Computed values

Calculations on the (110) facet of intermetallic Li₂MgTl [Fm3̄m] (9.4 Å thick film) with PET-MAD-S 1.6 (machine-learned potential) yield a surface energy σ of 0.64 J m-2.

With PBEsol, we obtain for platinum palladium silicide (PtPdSi₂) [Pm] a mean interatomic distance between palladium and its 10 nearest neighbouring atoms of 2.658 angstrom.

With LAK, we obtain for Si_Al (site 2 of 2) in indium aluminum phosphide (InAl₂P₃) [P3m1] (1 out of 8) (remark: doubtful: the moment doesn't fit the electron count, so bands are partly filled on this k-mesh) a total spin moment ms of the cell of 0.722 μ_B and a largest local magnetic moment (spin contribution) of 0.098 μ_B.

Calculations on the (112̄0) facet of intermetallic TiAl₄ [R3̄m] (7.3 Å thick film) with PBE yield a surface energy σ of 1.17 J m-2.

With PBE, we obtain for Va_As× in In₂GaAs₂Sb [P3̄m1] ((0001) biaxial strain ε = -0.8% (indexed on the ordered crystal's axes), 24 atoms per cell, elemental reference states) an E_form of 0.18 eV.

With LDA, we obtain for zincblende aluminum monophosphide [F4̄3m] a lattice parameter a of 5.432 angstrom, a crystallographic density Dx of 2.401 g/cm^3, an average nearest-neighbor distance of 2.352 angstrom and a mean interatomic distance between aluminum and its 4 nearest neighbouring atoms of 2.352 angstrom. In the lab, it shows a = 5.451 Å (cubic) and a density of 2.4 g/cm³ (cubic, 300 K).

Calculations on the (010) facet of intermetallic TaW₂Mo [Cmm2] (4.5 Å thick film) with r²SCAN yield an electronic DOS in a window of about ±0.2 eV centered on the Fermi energy of 1.004 states/eV per atom.

With PBEsol, we obtain for a sheet of MnNiCl4 a lattice parameter a of 3.512 angstrom, a length of lattice vector b of 6.090 angstrom and an out-of-plane distance between the outermost atoms of 2.740 angstrom.

Calculations on yttrium scandium indium nitride (YScInN₃) [Imm2] with PET-OMAD-S (machine-learned potential) yield a lowest zone-centre optic mode frequency (negative when imaginary) of 122.6 cm⁻¹.

With LDA, we obtain for Zn_Al in SiAl₂ [I4/mmm] (1 out of 18) (remark: doubtful: it includes the strain energy of another functional's geometry) an energy of substitution of 0.24 eV.

Calculations on the (110) facet of titanium molybdenum silicide (TiMoSi₄) [F222] (4.0 Å thick film) with LDA yield a work function of 4.61 eV.

With PBEsol, we obtain for Va_Cr× in gold chromium sulfide (AuCrS₂) [R3̄m] (32-site supercell, all Δμ = 0 relative to the elemental phases) an E_form of 3.21 eV.

Calculations on Va_Ge× (next to 3 Ge and 1 Sn) in ordered Sn₀.₂₅Ge₀.₇₅ [R3m] (28-atom supercell, Ge-rich conditions) with PBEsol yield an E_form of 1.50 eV.

With PW91, we obtain for the (100) facet of PtNiGeSi [Pmn2₁] (5.3 Å thick film) (remark: doubtful: it includes the strain energy of another functional's geometry) a surface energy σ of 1.33 J m-2.

Calculations on B2 MgAg with PBEsol yield a volume of 17.7 Å^3/atom. In the lab, it shows a volume of 16.85 Å³/atom (diffraction).

With r2SCAN+D4, we obtain for the (100) facet of potassium gold sulfide (KAuS) [Cmcm] (6.3 Å thick film) an ionisation energy of 4.74 eV.

Calculations on the (112̄0) facet of ordered GaAs₀.₈Sb₀.₂ [R3m] (4.1 Å thick film) with AM05 (remark: doubtful: it includes the strain energy of another functional's geometry) yield a surface energy σ of 0.46 J m-2.

With PBEsol+U, we obtain for sodium cobalt fluoride (NaCoF₄) [Cmmm] a volume of 12.8 Å^3/atom.

With PBE, we obtain for Va_Nb× in L12 NbCo₃ [Pm3̄m] (32-atom supercell, Co-rich conditions) (remark: doubtful: it includes the strain energy of another functional's geometry) an E_form of 2.74 eV.

With PBEsol, we obtain for the (101̄0) facet of strontium magnesium iron hydride (SrMg₂FeH₈) [P3̄m1] (7.8 Å thick film) (remark: doubtful) a computed energy gap of 1.63 eV.

With PET-OMat-S (machine-learned potential), we obtain for Pb_Li (site 1 of 2) in ordered LiTa₀.₅Nb₀.₅O₃ [R3] (1 out of 8) an energy of substitution of 2.88 eV.

Calculations on the (100) facet of PdPtGeSi [Pmn2₁] (5.4 Å thick film) with PBEsol yield an electronic DOS in a window of about ±0.2 eV centered on the Fermi energy of 0.451 states/eV per atom.

Calculations on ordered W₀.₅Mo₀.₅O₃ [Pm] with PBE (remark: doubtful) yield an electron effective mass of 0.84 mₑ.

With MACE-MPA-0 (machine-learned potential), we obtain for InBP₂ [R3m] a lowest zone-centre optic mode frequency (negative when imaginary) of 83.08 cm⁻¹.

With PBE0@PBE, we obtain for Ga substituting for Al in wurtzite AlN [P63mc] (1 in 24) a computed largest gap near EF of 6.135 eV and a computed gap between the highest occupied and lowest unoccupied levels of 6.135 eV. As measured, undoped AlN (wurtzite, P63mc) has a band gap of 6.1 eV (0 K).

With PET-OMat-S+D3(BJ) (machine-learned potential), we obtain for a neutral Zn vacancy in BaZnAsF [P4/nmm] (32-atom cell, from the pure elements) an E_form of 1.88 eV.

With PBE, we obtain for the (010) facet of yttrium orthoniobate [P2/c] (10.8 Å thick film) a computed energy gap of 3.13 eV. Experimentally, bulk YNbO4 (monoclinic fergusonite, C2/c) has a band gap of 4.55 eV (powder, UV-vis diffuse reflectance).

With PBE+rVV10L, we obtain for a two-dimensional crystal of ordered PdTe₀.₅Se₁.₅ [P2₁] (number of layers: 1) (remark: doubtful) a CBM depth below vacuum of 3.92 eV.

With PBEsol, we obtain for gallium aluminum antimonide (GaAl₅Sb₆) [Pm] a lattice parameter a of 7.540 angstrom, a length of lattice vector b of 4.362 angstrom and a cell length c of 10.66 angstrom.

With PBEsol, we obtain for dicalcium cuprate [Immm] an E_f of -2.28 eV atom⁻¹.

Calculations on MgCu2-type BaPd₂ with PBE yield an electronic DOS in a window of about ±0.4 eV centered on the Fermi energy of 0.300 states/eV per atom.

Calculations on the (100) facet of magnesium zinc oxide (Mg₅ZnO₆) [C2/m] (13.6 Å thick film) with PBE yield a CBM depth below vacuum of 2.75 eV.